First-principles data

| formula | space group | case | theory | remark | result | measured |
|---|---|---|---|---|---|---|
| Ti5Mo4Al | #123 | - | GGA-PBEsol | - | D(E) averaged from about 0.2 eV below to about 0.2 eV above E_F 1.335 states/eV per atom | - |
| ZrTaSnS6 | #8 | under biaxial strain of -0.5% in the (001) plane | rev-vdW-DF2 | - | volume per atom 22 A^3/atom | - |
| CuIn3Sb2Se2 | P-4m2 | - | PET-OMAD-S (machine-learned potential) | - | heat of formation -0.2 eV atom⁻¹ | - |
| CoRu2Sb | Fm-3m | +3% biaxial strain in the (111) plane | v2-sregTM | - | net magnetization 0.5 μB/atom | - |
| CuAg3Cd2Ge2S2Te6 | P1 | - | HSE | - | volume per atom 29 A^3/atom | - |
| FeCo2Ni9 | #123 | - | GGA-PBEsol | - | lowest optical-branch frequency at the BZ center (negative for an imaginary mode) 119.4 cm-1 | - |
| LaCu3Al2 | #191 | - | HSE | - | volume per atom 17 A^3/atom | - |
| A15 V3Co | - | under biaxial strain of +1% in the (110) plane | MEAM (force field) | - | volume per atom 13 A^3/atom | - |
| RuNiCu5Al | #25 | under 8 GPa pressure | GGA-PBEsol | - | volume per atom 11 A^3/atom | - |
| Rb2Al2BiAsH2 | #6 | uniaxial strain ∥ [010]: -2.4% | HSE | - | volume per atom 26 A^3/atom | - |
| Ba2SrY3Ag3In3 | #44 | - | HSE12 | - | calculated bandgap 0.0 eV | - |
| orthorhombic-I HfO2 | Pbca | +1.5% shear strain between [001] and [010] | M11 | - | calculated bandgap 11.9 eV | unstrained HfO2 (monoclinic, P21/c): band gap 5.7 eV |
| CsCl-type iron monoaluminide | - | uniaxial strain ∥ [110]: +1% | HSE | doubtful: the cells may be in different spin or electronic states, so their differences needn't come from the stated change | D(E) averaged from about 0.2 eV below to about 0.2 eV above E_F 0.258 states/eV per atom; DOS spin polarization near E_F -8.24 %; largest on-site spin moment 1.194 Bohr magnetons | unstrained FeAl (Pm-3m): ordered moment 0 μB (for Fe) |
| MnFe2Pt2Pd5 | #99 | - | r2SCAN+rVV10 | - | D(E) averaged from about 0.2 eV below to about 0.2 eV above E_F 0.760 states/eV per atom; DOS spin polarization near E_F -43.95 %; largest on-site spin moment 4.027 Bohr magnetons | - |
| Hf3C2 | #127 | - | GGA-PBEsol | doubtful | D(E) averaged from about 0.2 eV below to about 0.2 eV above E_F 0.587 states/eV per atom | - |
| KNdO2 | #166 | - | MACE-MPA-0 (machine-learned potential) | - | volume per atom 18 A^3/atom | - |
| Ca2RuPdZn | #44 | - | r²SCAN | - | D(E) averaged from about 0.2 eV below to about 0.2 eV above E_F 0.532 states/eV per atom | - |
| LaGa2 | #191 | uniaxial strain ∥ [1-100]: -2% | r²SCAN | - | average transverse strain 0.441 % | - |
| MnRuGe | P63/mmc | - | HSE | - | net magnetization 1.2 μB/atom | - |
| LiZrIrSn | F-43m | - | HSE | - | lowest optical-branch frequency at the BZ center (negative for an imaginary mode) 157.8 cm-1 | - |
| CdSnZn2Te4 | #82 | under biaxial strain of +1.5% in the (001) plane | HSE | - | lattice strain perpendicular to the (001) planes -2.279 % | - |
| C18H10F2N2O4 | #2 | under 3 GPa pressure | r2SCAN+rVV10 | - | D(E) averaged from about 0.4 eV below to about 0.4 eV above E_F 0.075 states/eV per atom | - |
| Ga4P3N | #221 | - | r²SCAN | - | D_calc 5.301 g/cm3; mean nearest-neighbour (NN) spacing 2.472 Å; length of lattice vector a 4.944 Å; average distance from the P site to its 6 nearest neighbors 2.472 Å | - |
| ZnS | P3m1 | - | GGA-PBEsol | - | hole eff. mass (directional harmonic avg.) 0.377 m0 | ZnS (phase not stated): hole mass 0.59 m_e |